PET-OMAD-S (machine-learned potential) gives RuWHfC [P-6m2] a bulk modulus of 249 GPa.
DFT-PBE predicts that B2 NiAl [Pm-3m] (at 7.5 GPa) has a bulk modulus of 191 GPa. In the lab, NiAl (Pm-3m) at ambient pressure shows a bulk modulus of 158 GPa.